First-principles data

Experimentally, Ti2Pd3 (Cmcm) has a volume of 15.33 Å³/atom (diffraction). At the MEAM (force field) level, Ti2Pd3 (space group Cmcm, No. 63) (remark: doubtful) shows a mean atomic volume of 15 A^3/atom.

According to OFR2, neutral interstitial H (H_{i}) in Nb2MoAl3N6 (space group P3m1, No. 156) (48-atom cell) (remark: doubtful: the cells may differ in a second way, such as a distortion that only some of them made, so their differences needn't come from the stated change) has a density of states within about 0.4 eV of the Fermi energy of 0.379 states/eV per atom.

At the DFT (r2SCAN) level, a Co atom occupying a Rh lattice site (Co_{Rh}) in A15 Cr3Rh (space group Pm-3n, No. 223) (1 in 8) (remark: doubtful: the cells may be in different spin or electronic states, so their differences needn't come from the stated change) shows a density of states within about 0.4 eV of the Fermi energy of 0.704 states/eV per atom, a spin polarisation near the Fermi level of -0.49 %, a net μ_spin per cell of 1.905 Bohr magnetons and a max. atomic spin moment ms of 2.626 Bohr magnetons.

At the DFT (r2SCAN) level, PdCo2NiGe2(11-20) surface (space group P3m1, No. 156) (8.0 Å film) (remark: doubtful: it includes the strain energy of another functional's geometry) shows an E_surf of 1.3 J/m2.